With r²SCAN, we obtain for Cu₁₂PdO₄(PO₄)₃ [#8] (remark: the magnetic order is undecided) a magnetization M of 0.1 μB per atom.

Calculations on α-EuB₂O₄ with r²SCAN yield a mean atomic volume of 12 A^3/atom. In the lab, EuB2O4 (Pbcn) shows a volume of 12.34 Å³/atom (diffraction).

Calculations on Ga₄Se₃S [#8] with r2SCAN+rVV10 yield a heat of formation of -0.7 eV/atom.

With HSE06, we obtain for NdTa₃O₉ [#11] (remark: 4f levels left out) a calculated smallest direct gap of 4.99 eV.

Calculations on ordered inverse spinel Zn₂SnO₄ [#91] with HSEsol yield a mean atomic volume of 11 A^3/atom.

Calculations on La₃Mg₇In₄ [#71] with r2SCAN+rVV10 yield an area-weighted mean surface energy from the Wulff construction of 1.01 J/m^2, an area fraction of the dominant facet family in the Wulff shape of 19 %, a particle flatness (Wulff model) of 1.054, a degree of elongation of the equilibrium particle shape of 1.07, an ECS sphericity of 0.96 and a formation energy at a particle size of 5 nm of -0.163 eV/atom.

With r2SCAN+rVV10, we obtain for Zr₄O₅N₂ [#108] (ISPIN = 1) a heat of formation of -3.1 eV/atom.

Calculations on Heusler Co₂HfAl (double counting: fixed, kelvin: 600) with r2SCAN+DMFT at 600 K with a fixed double counting yield a DMFT magnetic-ion character of the band-edge states (lesser of the two edge values, 0 if there is no gap or a broad band defines it) of 0.00 %.

With r²SCAN, we obtain for MnCu12Ga3 [P4/mmm] a bulk modulus of 145 GPa.

With r2SCAN+rVV10, we obtain for zinc-blende BePo [F-43m] a degree of elongation of the equilibrium particle shape of 1, a particle flatness (Wulff model) of 1, an area fraction of the dominant facet family in the Wulff shape of 100 %, an area-weighted mean surface energy from the Wulff construction of 0.482 J/m^2, a formation energy at a particle size of 5 nm of -0.017 eV/atom and an ECS sphericity of 0.90.

Calculations on the (100) FeSi₂₆C₂₇ surface [#216] with r²SCAN yield a surface energy of 3.7 J/m^2.

With the study of doping limits (r2SCAN+rVV10, against HSE06's band edges), we obtain for ScInSe₃ [#36] an n-type pinning energy below the CBM of -0.22 eV, a p-type doping limit above the VBM of 0.22 eV and a larger of the n-type and p-type doping limits of 0.22 eV.

Calculations on the neutral O vacancy (V_{O}) in BaSc₂Si₃O₁₀ [#11] with r²SCAN yield a M_tot(with vacancy) − M_tot(pristine) of 0.00 μB.

With RPBE, we obtain for the (112) surface of Fe3Co4Al [P4/mmm] a work function of 4.6 eV.

With r²SCAN, we obtain for TlYP₂Se₆ [#4] a heat of formation of -0.8 eV/atom.

With r²SCAN, we obtain for Ti₃SnO₈ [#3] a magnetization M of 0.0 μB per atom.

Calculations on GeAs₂Se₄ [#166] with optB86b-vdW yield a mean atomic volume of 23 A^3/atom.

With r2SCAN+rVV10, we obtain for Ga₂BiP [#122] an elastic shear modulus of 39 GPa and a modulus of elasticity in tension of 97 GPa.

With RPBE, we obtain for Nd₄Bi₃Te [#139] a H adsorption energy (RPBE) of 0.55 eV, a ΔE_ads(OH) at the RPBE level of -0.79 eV and an energy of adsorption of H minus that of OH using the Hammer–Hansen–Nørskov revised PBE (RPBE) functional of 1.34 eV.

With r2SCAN+rVV10, we obtain for the (012) surface of RbAlI3 [P21/c] a surface energy of 0.2 J/m^2.

Calculations on CdAlSbTe [#160] with HSE06 yield a calculated smallest direct gap of 1.70 eV, a calculated Eg (with SOC) of 1.45 eV, a volumetric mass density of 5.05 g/cc and a formation energy with respect to competing phases of 21 meV/atom.

With BEEF-vdW, on RPBE's structures, we obtain for the (130) Ti₃ZnO surface [#63] an energy of adsorption Ead of hydrogen at the BEEF-vdW level of -0.94 eV.

With r²SCAN, we obtain for CuZn₂AlS₄ [#121] a volumetric mass density of 3.83 g/cc, a formation energy with respect to competing phases of 1 meV/atom and an E_coh per atom of 3.75 eV/atom.

Calculations on Cu₃Pt₃S₈ [#166] with r²SCAN yield a maximum on-site magnetic moment of 0.31 μB, a μ0M of 0.00 T, an absolute DOS spin polarization at EF of 0.00 % and an energy by which FM order is favored over the best competing order of -10 meV per magnetic atom.

Calculations on the (100) surface of Li2MgCdP2 [P-4m2] with band alignment (HSE06, as a correction to r2SCAN+rVV10) (remark: about 0.5 eV less on a face of like energy) yield a height of the HSE06 conduction band edge above the water reduction level at pH 7 of 1.47 eV.

Calculations on Hf₃TaFe₈ [#156] with r²SCAN yield a magnetization M of 1.3 μB per atom.

With r2SCAN, against HSE06's band edges, we obtain for Mg-site Na (Na_{Mg}) in Ca₂MgO₃ [#164] an EA − EV of 0.93 eV and a depth of the defect's deepest level from the nearer band edge of 0.93 eV.

With r²SCAN, we obtain for Ti₃IrO [#63] a volumetric mass density of 8.71 g/cc, a formation energy with respect to competing phases of 0 meV/atom, an E_coh per atom of 6.39 eV/atom and a Fermi-level density of states of 0.66 per eV per atom.

Calculations on the (110) MnAuSn surface [#216] with r²SCAN yield a work function of 4.5 eV.

With r2SCAN+rVV10, we obtain for the neutral Se vacancy (V_{Se}) in K₂Hg₃Ge₂Se₈ [#41] (Se-rich) a formation energy E_f of 1.3 eV.

With HSE06, we obtain for BaZn₂As₂ [#164] a calculated smallest direct gap of 1.04 eV and a calculated Eg (with SOC) of 0.84 eV. Measurements on BaZn2As2 (tetragonal ThCr2Si2-type (beta), I4/mmm) find a band gap of 0.23 eV (ceramic, four-probe dc conductivity).

With BEEF-vdW, on RPBE's structures, we obtain for the (131) surface of Ti6C3N2H [C2/m] (slab: large) an energy of adsorption Ead of hydrogen at the BEEF-vdW level of 0.05 eV.